hexagonal NaLiSO4 [No. 173] | PBE | volume: 13.4 Å³/atom [measured: NaLiSO4 (P31c): volume 11.83 Å³/atom (296 K, diffraction)]
trigonal InGaAlSb3 [No. 156] | PBE | volume: 32.4 Å³/atom
Li2NiFeO4 [I-4m2] | MACE-MPA-0 (machine-learned potential) | volume: 9.2 Å³/atom
hexagonal Tm3Eu2Pt3 [No. 193] | PBE+U | volume: 24.7 Å³/atom
hcp Cd [P63/mmc], at 1.5 GPa | PBEsol | volume: 20.7 Å³/atom [measured: Cd (P63/mmc) at ambient pressure: volume 21.59 Å³/atom (diffraction)]
cubic ordered Mg0.5Zn0.5Al2O4 [No. 216], under biaxial strain of -0.75% in the (111) plane | rigid-ion Morse (force field) | volume: 9.3 Å³/atom
trigonal TaWMoS6 [No. 156], under biaxial strain of -0.75% in the (0001) plane | rVV10 | volume: 18.7 Å³/atom
Pb2ZrTiO6 [P4mm], -1% uniaxial strain along [001] | PBE | volume: 14.2 Å³/atom
orthorhombic ordered AlP0.25As0.75 [No. 25], under biaxial strain of +2.25% in the (001) plane | RPBE | volume: 23.9 Å³/atom
orthorhombic ordered Si0.125Ge0.875 [No. 25], under biaxial strain of -0.5% in the (001) plane | GFN1-xTB (tight binding) | volume: 23.9 Å³/atom
orthorhombic PtSn4 [No. 68] | rSCAN | volume: 23.9 Å³/atom [measured: volume 23.39 Å³/atom (diffraction)]
orthorhombic Sn3SiGe2 [No. 44] | PBEsol | volume: 27.9 Å³/atom
trigonal ordered Ge0.25Si0.75O2 [No. 156] | r2SCAN+rVV10 | volume: 17.7 Å³/atom
monoclinic HfW2VO8 [No. 10] | PBEsol | volume: 11.3 Å³/atom
beta′-NbRu, at 15 GPa | PBEsol | volume: 14.6 Å³/atom [measured: NbRu (P4/mmm) at ambient pressure: volume 15.88 Å³/atom (diffraction)]
orthorhombic Ag5CuSn2 [No. 25] | PBE | volume: 18.7 Å³/atom